Computed values

- OSe₄Zn₅ in #119: r²SCAN+D3(BJ) orientationally averaged effective hole mass (harmonic average) 0.319 mₑ
- BaRa3Pd2O6 in C2: DFT (r2SCAN) E_f -2.08 eV/atom
- lanthanum dititanate in #12: PET-OMAD-S (machine-learned potential) (remark: doubtful: it relaxed to a cell whose proportions differ from the given one's by over 8%) mean atomic volume 16.8 Å3/atom; vs measured: La2Ti2O7 (P21): volume = 12.65 Å³/atom (diffraction)
- Ba2HgO2Br2 in C2/m: DSH theoretical energy band gap 6.21 eV